rock salt MgO (001), 12.7 Å film / r2SCAN meta-GGA (remark: doubtful: it includes the strain energy of another functional's geometry) / γ_surf: 1.16 J/m²; vs observed: surface energy 1.15 J/m² (single crystal, (001) face, 298 K, in air, cleavage)
NiCu (110) (C2/m, monoclinic), 4.8 Å film / MEAM (force field) / γ_surf: 1.75 J/m²
MgP2TiS6 (C2, monoclinic), 2D slab, 1 layer / PBE+rVV10L (remark: not the ground state) / calculated band-gap energy: 0.00 eV
BiYO3 (11-20) (P3m1, trigonal), 5.6 Å film / HSE06@PBE / calculated direct gap E_g,dir: 3.495 eV; vs observed: BiYO3 (defective fluorite-type cubic, Fm-3m): smallest direct gap 3.6 eV (film, spectroscopic ellipsometry and optical transmission)
AsPS3 (P21/c, monoclinic), neutral P-on-S antisite (P_S) (site 2 of 3), 40-atom cell / vdW-DF / total spin moment m_s of the cell: 1 μ_B / maximum spin magnetic moment on a single atom: 0.488 μ_B
rh-In2O3 / GGA-PBEsol / formation enthalpy: -1.66 eV per atom; vs observed: formation enthalpy -925.92 kJ/mol (α, 298 K)
Li2Mg4PtNi (R-3m, rhombohedral), neutral Mg-on-Pt antisite (Mg_Pt), 32-atom cell, from the pure elements / DFT-LDA (remark: doubtful: it includes the strain energy of another functional's geometry) / formation enthalpy: 2.39 eV
body-centered cubic Au (111), 5.6 Å film / GGA-PBE / density of states within about 0.2 eV of the Fermi energy: 0.223 states/eV per atom
AgInTeSe (Pmm2, orthorhombic) / GGA-PBEsol / Voigt–Reuss–Hill shear modulus: 13.83 GPa / Young's modulus (Voigt–Reuss–Hill average): 37.91 GPa / mixing energy relative to AgInTe2 and AgInSe2 in the P-4m2 structure: 12.02 meV atom⁻¹ / Poisson's ratio (Hill): 0.371 / polycrystalline longitudinal sound velocity: 3.369 km/s / transverse acoustic velocity v_T in polycrystalline form: 1.527 km/s
Al2AsSb (R3m), (11-20) surface, 4.2 Å film / PBEsol+D3(BJ) / VBM depth below vacuum: 5.43 eV
hexagonal WSi2 (P6222, hexagonal), neutral interstitial O (O_i), 27-atom cell, W-rich / GGA-PBE (remark: doubtful: it includes the strain energy of another functional's geometry) / formation enthalpy: 1.66 eV
NbWS4 (Cm, monoclinic) / PBE+D3(BJ) / volume per atom: 17.8 Å³/atom
alpha-Si3N4 (P31c), neutral N vacancy (site 1 of 4), 28-atom cell / GGA-PBE / total spin moment m_s of the cell: 0.999 μ_B / maximum spin magnetic moment on a single atom: 0.204 μ_B
β-HfNBr (R-3m, rhombohedral), 2D slab, 2 layers / PET-OMat-S+D3(BJ) (machine-learned potential) / cleavage energy E_cl: 0.32 J/m²
GeSi9 (R3m, rhombohedral), As substituting for Si (As_Si) (site 5 of 9), 1 in 36 / r2SCAN meta-GGA / lattice parameter a: 3.869 Å / cell parameter along the c axis: 47.13 Å / mean dopant–neighbour distance over the 4 closest atoms: 2.435 Å / atomic volume change ΔΩ/Ω_0: 0.068 %
TiCrB4 (P6/mmm, hexagonal), Hf substituting for Ti (Hf_Ti), 1 in 4 / r2SCAN meta-GGA / lattice parameter a: 3.039 Å / cell parameter along the c axis: 6.297 Å / mean dopant–neighbour distance over the 12 closest atoms: 2.421 Å / atomic volume change ΔΩ/Ω_0: 2.309 %
Hf3VN4 (C2/m, monoclinic) / GGA-PBEsol / calculated band-gap energy: 0.00 eV
CaBe2Ge2 (Cmme, orthorhombic), Ni substituting for Be (Ni_Be) (4-fold site), 1 in 12 / GGA-PBE / density of states within about 0.4 eV of the Fermi energy: 0.234 states/eV per atom
hexagonal Li3Sb (0001) (P63/mmc, hexagonal), 8.3 Å film / RPBE+D3 / electron affinity (EA): 1.96 eV; vs observed: Li3Sb (hexagonal, P63/mmc): electron affinity 2.9 eV (n-type photocathode)
LiFeP (100) (P4/nmm, tetragonal), 5.5 Å film / GGA-PBEsol (remark: doubtful) / electron work function: 4.33 eV
TaNb3S4Se4 (P3m1, trigonal), N substituting for S (N_S) (site 1 of 4), 25% N / optB88-vdW / density of states within about 0.4 eV of the Fermi energy: 0.568 states/eV per atom
RuCo2 (100) (C2/m, monoclinic), 9.0 Å film / r2SCAN meta-GGA / density of states within about 0.2 eV of the Fermi energy: 1.166 states/eV per atom / spin polarisation of the electronic states near the Fermi level: -14.78 % / maximum spin magnetic moment on a single atom: 2.022 μ_B
Sr4Bi3 (I-43d, cubic) / SCAN (remark: doubtful) / density of states within about 0.4 eV of the Fermi energy: 0.512 states/eV per atom
AgYO2 (P63/mmc, hexagonal), neutral vacancy on the Ag sublattice (V_Ag), 32-atom cell, from the pure elements / GGA-PBEsol / formation enthalpy: 1.80 eV